Calculated properties

| Crystal | Symmetry | System | experimental value | Functional | Remark | Result |
|---|---|---|---|---|---|---|
| Mo2SSe2Te | P3m1, no. 156 | Br atom occupying a Se lattice site (site 1 of 2), 1 in 8 | - | revTPSS | - | theoretical largest energy gap near the Fermi level 0.442 eV; theoretical energy gap between occupied and unoccupied states 0.000 eV |
| Li6ZnCl8 | Fm-3m, no. 225 | - | - | PBE | - | theoretical largest energy gap near the Fermi level 4.407 eV; theoretical energy gap between occupied and unoccupied states 4.407 eV |
| SbI3Cl8 | P-1 | O substituting for Cl (site 2 of 4), 1 in 24 | - | HSE06@PBE | doubtful | theoretical largest energy gap near the Fermi level 1.178 eV |
| cadmium thioaluminate (CdAl2S4) | I4_1/amd, no. 141 | - | CdAl2S4 (tetragonal, I-4): band gap = 4.2 eV (approximate) | rSCAN | - | theoretical largest energy gap near the Fermi level 2.987 eV; theoretical energy gap between occupied and unoccupied states 2.987 eV |
| WMoTe4 | P-3m1, no. 164 | Bi atom occupying a Te lattice site (site 3 of 4), 1 in 24 | - | PBE | - | theoretical largest energy gap near the Fermi level 0.730 eV; theoretical energy gap between occupied and unoccupied states 0.000 eV |
| InGaAl2N4 | P3m1, no. 156 | Y atom occupying an In lattice site, 1 in 4 | - | r2SCAN | - | theoretical largest energy gap near the Fermi level 1.790 eV; theoretical energy gap between occupied and unoccupied states 1.790 eV |
| GeSi4 | C2/m | B substituting for Si (site 2 of 4), 1 in 24 | Si0.8Ge0.2 (alloy, amorphous): optical gap = 1.62 eV (film, hydrogenated (a-Si1-xGex:H), glow discharge) | PBEsol | - | theoretical largest energy gap near the Fermi level 0.357 eV; theoretical energy gap between occupied and unoccupied states 0.000 eV |
| H4CdZnO4 | P2/m, no. 10 | neutral O monovacancy (1-fold site), 30-atom cell | - | rev-vdW-DF2 | - | theoretical largest energy gap near the Fermi level 2.564 eV; theoretical energy gap between occupied and unoccupied states 2.564 eV |
| chalcopyrite copper aluminum disulfide | - | Zn atom occupying a Cu lattice site, 1 in 8 | undoped CuAlS2 (chalcopyrite, I-42d): band gap = 3.49 eV | PBE | - | theoretical largest energy gap near the Fermi level 1.439 eV; theoretical energy gap between occupied and unoccupied states 0.000 eV |
| lithium hydrosulfide (LiHS) | Pmc2_1, no. 26 | Br atom occupying a S lattice site (site 1 of 2), 1 in 8 | - | r²SCAN+D4 | - | theoretical largest energy gap near the Fermi level 2.553 eV; theoretical energy gap between occupied and unoccupied states 2.553 eV |
| Ga2AlN3 | P3m1 | P substituting for N (site 3 of 6), 1 in 18 | Ga2AlN3 (alloy, P63mc): band gap = 4.09 eV (film, photoluminescence peak) | HSE06@PBE | - | theoretical largest energy gap near the Fermi level 2.945 eV; theoretical energy gap between occupied and unoccupied states 2.945 eV |
| hexagonal La2O3 | P-3m1 | - | band gap = 5.8 eV (hexagonal) | HSE06@PBE | - | theoretical largest energy gap near the Fermi level 5.638 eV; theoretical energy gap between occupied and unoccupied states 5.638 eV |
| pyrite-type CdS2 | Pa-3 | - | - | PBE0 | - | theoretical largest energy gap near the Fermi level 2.947 eV; theoretical energy gap between occupied and unoccupied states 2.947 eV |
| kesterite-type CZTS | - | Al atom occupying a Zn lattice site, under -1.6% of biaxial strain in the (001) plane, 1 in 4 | - | LDA | - | theoretical largest energy gap near the Fermi level 0.281 eV; theoretical energy gap between occupied and unoccupied states 0.000 eV |
| Al2AsP | P-4m2, no. 115 | neutral As antisite on the P site, 32-atom cell | - | HSE06 | - | theoretical largest energy gap near the Fermi level 1.957 eV; theoretical energy gap between occupied and unoccupied states 1.957 eV |
| Mg2AlN2I | I-4m2, no. 119 | neutral I monovacancy, 30-atom cell | - | HSE03 | doubtful | theoretical largest energy gap near the Fermi level 0.851 eV |
| KVH3 | Pm-3m, no. 221 | Cr atom occupying a vanadium lattice site, 1 in 8 | - | PBE | - | theoretical largest energy gap near the Fermi level 0.405 eV; theoretical energy gap between occupied and unoccupied states 0.000 eV |
| WSSe | - | 2D sheet | - | HSE06@PBE | - | theoretical largest energy gap near the Fermi level 2.192 eV; theoretical energy gap between occupied and unoccupied states 2.192 eV |
| CaBi2O4 | Imma | - | - | r2SCAN | - | theoretical largest energy gap near the Fermi level 1.943 eV; theoretical energy gap between occupied and unoccupied states 1.943 eV |
| α-cristobalite silica | - | neutral interstitial O, 24-atom cell | undoped SiO2 (phase not stated): band gap = 9.1 eV (298 K) | HSE06@PBE | - | theoretical largest energy gap near the Fermi level 6.860 eV; theoretical energy gap between occupied and unoccupied states 6.860 eV |
| lanthanum aluminate (LaAlO3) | I4/mcm, no. 140 | Sn atom occupying an Al lattice site, 1 in 8 | undoped LaAlO3 (perovskite): band gap = 5.6 eV (d-state bandgap) | r2SCAN | - | theoretical largest energy gap near the Fermi level 4.002 eV; theoretical energy gap between occupied and unoccupied states 0.000 eV |
| copper vanadium selenide (Cu3VSe4) | P-43m, no. 215 | - | - | rSCAN | - | theoretical largest energy gap near the Fermi level 0.976 eV; theoretical energy gap between occupied and unoccupied states 0.976 eV |
| RbKBrI | R3m | Se substituting for Br, 1 in 7 | - | HSE06 | - | theoretical largest energy gap near the Fermi level 3.003 eV; theoretical energy gap between occupied and unoccupied states 1.619 eV; net spin magnetic moment per cell 1 μ_B; largest atomic spin magnetic moment 0.515 μ_B |
| c-boron nitride | - | - | band gap = 6.17 eV (cubic, single crystal, indirect, derived from free exciton emission, cathodoluminescence) | PBE0@PBE | - | theoretical largest energy gap near the Fermi level 6.497 eV; theoretical energy gap between occupied and unoccupied states 6.497 eV |
| Mg2C2O3Se3 | C2, no. 5 | P atom occupying an O lattice site (3-fold site), 1 in 9 | - | PBE | - | theoretical largest energy gap near the Fermi level 1.330 eV; theoretical energy gap between occupied and unoccupied states 0.341 eV |
| K2PtCl4 | P4/mmm | - | - | HSE06+D3(BJ)-ATM | - | theoretical largest energy gap near the Fermi level 3.366 eV; theoretical energy gap between occupied and unoccupied states 3.366 eV |
| HfSiC2 | Cmc2_1, no. 36 | neutral Si monovacancy, under +1.5% of biaxial strain in the (10-10) plane (on the ordered crystal's own axes), 32-atom cell | - | HSE06+D3(BJ)-ATM | doubtful: the cells may differ in a second way, such as a distortion that only some of them made, so their differences needn't come from the stated change | theoretical largest energy gap near the Fermi level 0.530 eV; theoretical energy gap between occupied and unoccupied states 0.530 eV |
| half-Heusler LiMgBi | - | neutral Li antisite on the Mg site, 24-atom cell | undoped LiMgBi (antifluorite type, F-43m): band gap = 0.4 eV | PBEsol | - | theoretical largest energy gap near the Fermi level 0.497 eV; theoretical energy gap between occupied and unoccupied states 0.000 eV |
| Zn2SnGeN4 | Pc, no. 7 | - | - | HSEsol | - | theoretical largest energy gap near the Fermi level 1.931 eV; theoretical energy gap between occupied and unoccupied states 1.931 eV |
| zinc blende aluminum phosphide | - | - | band gap = 2.45 eV (300 K, indirect) | HSE06@PBE | - | theoretical largest energy gap near the Fermi level 2.301 eV; theoretical energy gap between occupied and unoccupied states 2.301 eV |
| MgCd2S2Se | Cm, no. 8 | P atom occupying a S lattice site (next to 3 Cd and 1 Mg), under -2.4% of biaxial strain in the (11-20) plane (on the ordered crystal's own axes), 1 in 8 | - | PBE | doubtful: the moment doesn't fit the electron count, so bands are partly filled on this k-mesh | theoretical largest energy gap near the Fermi level 1.159 eV; theoretical energy gap between occupied and unoccupied states 0.000 eV |
| zinc blende tin carbide | - | B atom occupying a C lattice site, 1 in 16 | - | PBE+D3(BJ) | - | theoretical largest energy gap near the Fermi level 1.201 eV; theoretical energy gap between occupied and unoccupied states 0.000 eV |